DFT results

monoclinic Sc₄BiTe₂Se (P2/m, No. 10), point defect I_Se, 1 of 4 replaced
functional: GGA-PBEsol
lattice constant a: 7.073 Å
lattice constant b: 4.080 Å
lattice constant c: 7.098 Å
mean distance from the doped site to its 6 nearest neighbours: 3.073 Å
change in volume per atom: 1.881 %

monoclinic Hf₈C₃N₄ (C2/m, No. 12), point defect Sn_Hf (next to 1 C and 4 N), 1 of 16 replaced
functional: r²SCAN
lattice constant a: 9.172 Å
lattice constant b: 9.221 Å
lattice constant c: 6.454 Å
change in volume per atom: 1.381 %

tetragonal UGeTe (I4/mmm, No. 139), point defect Nb_U, 25% Nb doping
functional: GGA-PBEsol
lattice constant a: 4.002 Å
lattice constant c: 16.84 Å
mean distance from the doped site to its 9 nearest neighbours: 2.910 Å
change in volume per atom: -3.532 %

tetragonal Zr₃RuFe₂ (P4/mmm, No. 123)
functional: GGA-PBEsol
lattice constant a: 3.168 Å
lattice constant c: 9.466 Å

monoclinic Pb₆Se₅Te (C2/m, No. 12)
functional: r²SCAN
lattice constant a: 7.641 Å
lattice constant b: 13.25 Å
lattice constant c: 7.643 Å

Sn4S7Te (Pm)
functional: r2SCAN+D3(BJ)
lattice constant a: 6.423 Å
lattice constant b: 3.720 Å
lattice constant c: 12.21 Å
β of the conventional cell: 90.06 °

tetragonal ZrTi₂C₃ (I4/mmm, No. 139), point defect N_C (next to 2 Ti and 4 Zr), 1 of 15 replaced
functional: r²SCAN
lattice constant a: 3.166 Å
lattice constant c: 13.37 Å
mean distance from the doped site to its 6 nearest neighbours: 2.255 Å
change in volume per atom: -0.462 %

orthorhombic V₁₃Mo₃ (Amm2, No. 38)
functional: r²SCAN
lattice constant a: 6.043 Å
lattice constant b: 8.266 Å
lattice constant c: 8.757 Å

triclinic Ca₃NiGa₃ (P1̄, No. 2), point defect Zr_Ca (next to 6 Ga and 2 Ni), 1 of 12 replaced
functional: r²SCAN
lattice constant a: 4.106 Å
lattice constant b: 5.883 Å
lattice constant c: 14.03 Å
mean distance from the doped site to its 8 nearest neighbours: 2.941 Å
change in volume per atom: -2.535 %

tetragonal CdZn₂Se₃ (I4̄m2, No. 119), point defect Ag_Cd, 1 of 5 replaced
functional: r²SCAN
lattice constant a: 4.066 Å
lattice constant c: 17.76 Å
mean distance from the doped site to its 4 nearest neighbours: 2.603 Å
change in volume per atom: -0.682 %

tetragonal Tb₂Ni₂Sn (P4/mbm, No. 127)
functional: GGA-PBEsol
lattice constant a: 7.214 Å
lattice constant c: 3.614 Å
density: 9.783 g/cm³
mean distance to the nearest neighbour: 2.667 Å
shortest distance between two atoms: 2.488 Å
experiment: a = 7.326, c = 3.717 Å (single crystal, single-crystal X-ray diffraction)

WC-type molybdenum monocarbide, point defect Gd_Mo, 1 of 18 replaced
functional: GGA-PBEsol
lattice constant a: 2.918 Å
lattice constant c: 2.823 Å
mean distance from the doped site to its 6 nearest neighbours: 2.340 Å
change in volume per atom: 2.477 %

tetragonal Zn₃S₂Se (P4̄m2, No. 115), point defect P_S (site 2 of 2), 1 of 16 replaced
functional: r²SCAN
lattice constant a: 3.865 Å
lattice constant c: 16.54 Å
mean distance from the doped site to its 4 nearest neighbours: 2.312 Å
change in volume per atom: 0.074 %

monoclinic Ga₅AlN₆ (Pm, No. 6)
functional: r²SCAN
lattice constant a: 5.482 Å
lattice constant b: 3.165 Å
lattice constant c: 7.755 Å

monoclinic NbW₄S₁₀ (Cm, No. 8)
functional: r2SCAN+D3(BJ)
lattice constant a: 12.29 Å
lattice constant b: 3.209 Å
lattice constant c: 14.33 Å
density: 7.035 g/cm³
mean distance to the nearest neighbour: 2.405 Å
β of the conventional cell: 106.4 °

trigonal ZrSnS₃Se (P3m1, No. 156), point defect Pb_Sn (site 1 of 2), 1 of 6 replaced
functional: r2SCAN+D3(BJ)
lattice constant a: 3.706 Å
lattice constant c: 24.01 Å
mean distance from the doped site to its 6 nearest neighbours: 2.665 Å
change in volume per atom: 0.585 %

hexagonal ordered TaW₀.₅Mo₀.₅P₂ (P6̄m2, No. 187)
functional: r²SCAN
lattice constant a: 3.273 Å
lattice constant c: 13.01 Å
density: 10.54 g/cm³
mean distance to the nearest neighbour: 2.479 Å
shortest distance between two atoms: 2.466 Å

rhombohedral ordered YTe₀.₅S₀.₅ (R3m, No. 160), point defect P_Te, 1 of 13 replaced
functional: r²SCAN
lattice constant a: 4.024 Å
lattice constant c: 21.24 Å
mean distance from the doped site to its 6 nearest neighbours: 2.944 Å
change in volume per atom: -0.736 %

hexagonal Y₅As₃ (P6₃/mcm, No. 193), point defect Sr_Y (15-fold site), 1 of 20 replaced
functional: r²SCAN
lattice constant a: 8.523 Å
lattice constant c: 6.170 Å
mean distance from the doped site to its 15 nearest neighbours: 3.531 Å
change in volume per atom: 1.324 %

NiAs-type scandium monotelluride, point defect W_Sc, 25% W doping
functional: r²SCAN
lattice constant a: 4.354 Å
lattice constant c: 6.165 Å
mean distance from the doped site to its 6 nearest neighbours: 2.768 Å
change in volume per atom: -1.576 %

YMnRuC2 (I-4m2), Co substituting for Ru, 1 in 5
functional: GGA-PBEsol
lattice constant a: 3.571 Å
lattice constant c: 9.531 Å
mean distance from the doped site to its 4 nearest neighbours: 1.908 Å
change in volume per atom: -2.272 %

wolframite-type nickel molybdate, point defect Pt_Mo, 1 of 4 replaced
functional: GGA-PBEsol
lattice constant a: 4.432 Å
lattice constant b: 5.516 Å
lattice constant c: 4.913 Å
mean distance from the doped site to its 6 nearest neighbours: 1.997 Å
change in volume per atom: -2.247 %

Fe3N2 (Pnma)
functional: r²SCAN
lattice constant a: 5.798 Å
lattice constant b: 2.777 Å
lattice constant c: 11.18 Å
density: 7.211 g/cm³
mean distance to the nearest neighbour: 2.023 Å
shortest distance between two atoms: 1.935 Å

InNbO4 (P2/c), P substituting for O (next to 1 Nb), 1 in 16
functional: HSE
lattice constant a: 4.944 Å
lattice constant b: 6.192 Å
lattice constant c: 5.166 Å
mean distance from the doped site to its nearest neighbour: 2.401 Å
change in volume per atom: 9.217 %